crystal	symmetry	system	theory	remark	electron effective mass [electron masses]	observed
Ga2S2Te	I41md	-0.5% uniaxial strain along [100]	HSE	doubtful: the cell may not be fully relaxed	0.42	-
K2CdSiTe4	#121	-	r²SCAN	-	0.37	-
MgScAlTe4	#82	-1% uniaxial strain along [110]	GGA-PBEsol	-	0.50	-
Sc2In2Al3N7	#8	-2.4% uniaxial strain along [010]	GGA-PBEsol	-	0.86	-
BiGa2AlN4	#39	-	r²SCAN-L	-	0.52	-
RaSiCl6	R-3	-	r²SCAN	-	0.67	-
Mo2VReS8	#44	-2.4% biaxial strain in the (010) plane	optB88-vdW	-	0.65	-
BaTa2O6	C2/m	-	r²SCAN	-	1.11	-
CS2	Cmce	at 0.5 GPa	HSE06+D3	doubtful	1.12	-
ZnTe	F-43m	+1.2% shear strain between [110] and [001]	HISS	-	0.13	unstrained ZnTe (F-43m): electron mass = 0.13 m_e
C7H3F2As	#11	at 4 GPa	HSE06+D3	-	1.81	-
sodium lanthanum titanate	#123	-	r²SCAN	doubtful	0.66	-